crystal	symmetry	system	method	remark	result	measured
tetragonal GaNi₂Sr₂Ge	P4mm	-	optB86b-vdW	-	V/N 22.0 Å3/atom	-
rhombohedral Zr₃Si₄C₇	R3m	-	DFT (PBEsol)	-	E_form -0.03 eV/atom	-
3R-molybdenum diselenide	R3m	-	M11	-	computed VBM–CBM gap 5.54 eV	MoSe2 (3-layer polytype, R3m): optical gap = 1.4 eV (nanostructure, 2 layers, 4 K, photoluminescence)
HfTiNi2Si8	P2/m	-	r2SCAN+rVV10	-	computed VBM–CBM gap 0.00 eV	-
trigonal BiHfLaO₆	P312	-	DFT (PBEsol)	-	E_form -2.48 eV/atom	-
hexagonal BiTiS₂	P6̄m2	keeping the TiBiSe₂ lattice	DFT-LDA	without LO-TO splitting	maximum zone-center phonon frequency (no LO-TO splitting) 379 cm-1	-
tetragonal Zr₂HfSiO₈	I4̄2m	-	r2SCAN meta-GGA	-	average electronic part of the relative permittivity 4.526; mean long-wavelength refractive index 2.127; signed birefringence (nε − nω) -0.076	-
tetragonal Ni₂LaSrN₂	P4̄m2	-	r2SCAN meta-GGA	without LO-TO splitting	maximum zone-center phonon frequency (no LO-TO splitting) 674 cm-1	-
B19 RhMo	Pmma	ε_[010] = +1.2%, uniaxial	r2SCAN meta-GGA	-	V/N 14.6 Å3/atom	-
tetragonal ScMgNO	P4/mmm	under 10 GPa	r2SCAN meta-GGA	-	lowest q = 0 optical phonon frequency ν_opt (minus sign if imaginary) 271.5 cm-1; orientation-averaged phonon thermal conductivity at 300 K 39.49 W/m·K; lattice thermal conductivity perpendicular to the c axis at 300 K 40.03 W/m·K; κL along the c axis at 300 K 38.42 W/m·K; direction-averaged lattice contribution to the thermal conductivity at 300 K with every element isotopically pure 41.14 W/m·K	-
AgCuAl2	Cmme	on the lattice of IrCuAl2	r2SCAN+SOC	-	DOS near EF (about ±0.2 eV) 0.293 states/eV per atom	-
tetragonal TaMgGe	P4/nmm	-	HSE06 hybrid DFT	doubtful: it includes the strain energy of another functional's geometry	E_form -0.30 eV/atom	-
rhombohedral Ti₂NP	R3m	-	DFT (PBEsol)	-	DOS near EF (about ±0.2 eV) 0.132 states/eV per atom; Hill shear modulus 147.3 GPa; Young's modulus E in the Hill approximation 358.6 GPa; stiffness matrix element C11 365.4 GPa; stiffness matrix element C12 97.92 GPa; stiffness matrix element C13 143.8 GPa	-
hexagonal TaHfCSb	P6₃mc	keeping the HfZrCSb lattice	HISS+SOC	-	computed VBM–CBM gap 0.00 eV	-
CrB-type yttrium monosilicide	-	ε_[100] = +0.8%, uniaxial	r2SCAN meta-GGA	-	lowest q = 0 optical phonon frequency ν_opt (minus sign if imaginary) 150.4 cm-1	-
Sr3OS2	P-3m1	-	DFT-LDA	-	V/N 22.3 Å3/atom	-
orthorhombic MoTaAs₂	Imm2	+2% biaxial strain parallel to (100), zero out-of-plane strain	r2SCAN meta-GGA	-	electron-phonon interaction constant lambda 0.320; mean free path le of conduction electrons at 300 K 6.951 nm	-
tetragonal Sc₂S	P4/nmm	-	r2SCAN meta-GGA	-	ρab (phonon-limited, 300 K) 64.70 uOhm cm; c-axis resistivity due to electron-phonon scattering at 300 K 65.37 uOhm cm; electron-phonon interaction constant lambda 0.374; mean free path le of conduction electrons at 300 K 3.957 nm	-
Cs2Pb2I3Cl2Br	Amm2	-	AM05	-	E_form -1.25 eV/atom	-
Cu	Fm-3m	-2% uniaxial strain along [001]	DFT (PBEsol)	-	bulk resistivity × MFP, basal plane 6.468 10⁻¹⁶ Ω m²; c-axis resistivity scaling figure of merit (ρ0λ) 6.552 10⁻¹⁶ Ω m²; energy difference ΔE with respect to the unstrained lattice 0.713 meV atom⁻¹; axial stress under uniaxial loading (tensile positive) -1.217 GPa	-
tetragonal ReFeNb₁₀	I4/mmm	-	MACE-MPA-0 (machine-learned potential)	-	bulk modulus B 203 GPa	-
cubic Laves phase Co₂Nb	-	ε_[111] = +2%, uniaxial	r2SCAN meta-GGA	without LO-TO splitting	maximum zone-center phonon frequency (no LO-TO splitting) 354 cm-1	-
α′-InAg₃	-	-	PET-OMat-S (machine-learned potential)	-	V/N 19.0 Å3/atom	volume = 17.79 Å³/atom (diffraction)
cubic Au₂LiSi	Fm3̄m	-	PET-OMat-S (machine-learned potential)	-	E_form -0.30 eV/atom	-
tetragonal K₂RbFrOBr₂	I4mm	-	r2SCAN+D3(BJ)-ATM	-	lowest q = 0 optical phonon frequency ν_opt (minus sign if imaginary) 32.74 cm-1; average electronic part of the relative permittivity 2.750; mean long-wavelength refractive index 1.658	-
orthorhombic CdBeSSe	Pmc2₁	-	r2SCAN meta-GGA	-	electron effective mass m* 0.22 m_e	-
tetragonal NiRh₂W	I4/mmm	-	HSE06 hybrid DFT	-	V/N 13.2 Å3/atom	-
rhombohedral RuKSe₂	R3m	-	BLYP	-	V/N 24.9 Å3/atom	-
rhombohedral Zn₃CdSi₂O₈	R3̄m	-	PET-OMAD-S (machine-learned potential)	-	bulk modulus B 188 GPa	-
HfTaAlC	P-6m2	-	SCAN+rVV10	doubtful: it includes the strain energy of another functional's geometry	E_form -0.68 eV/atom	-
monoclinic Al₂GaScN₄	P2/m	keeping the ScInAl₂N₄ lattice	HSE06 hybrid DFT	-	computed VBM–CBM gap 2.34 eV	-
tetragonal ZnMgSe₂	P4̄m2	(001) in-plane biaxial strain of +2.25%	HSE06 hybrid DFT	-	computed VBM–CBM gap 2.73 eV	-